| Compound | Space group | Case | expt. | Method | Computed band-gap energy [eV] |
|---|---|---|---|---|---|
| NiGa2S4 | #12 | - | NiGa2S4 (trigonal layered, P-3m1): optical gap 1.5 eV (single crystal, reflectance with Kramers-Kronig analysis) | rVV10 | 0.20 |
| AuCu2Al | #47 | - | - | HSE12s+SOC | 0.00 |
| ZnGa2GeN4 | I-42m | on the lattice of ZnAl2GeN4 | unstrained ZnGa2GeN4 (alloy, P63mc): band gap 3.02 eV | GGA-PBEsol | 1.89 |
| ZnCd5S4Te2 | #1 | - | - | WC | 0.37 |
| KErPo2 | P63/mmc | - | - | r²SCAN | 0.00 |
| BaAu3Ga | #107 | - | - | HSE | 0.00 |
| La4Si3GeO14 | #6 | - | - | HSE | 6.30 |
| Hf2ZrTi3N6 | C2/m | - | - | r²SCAN | 0.00 |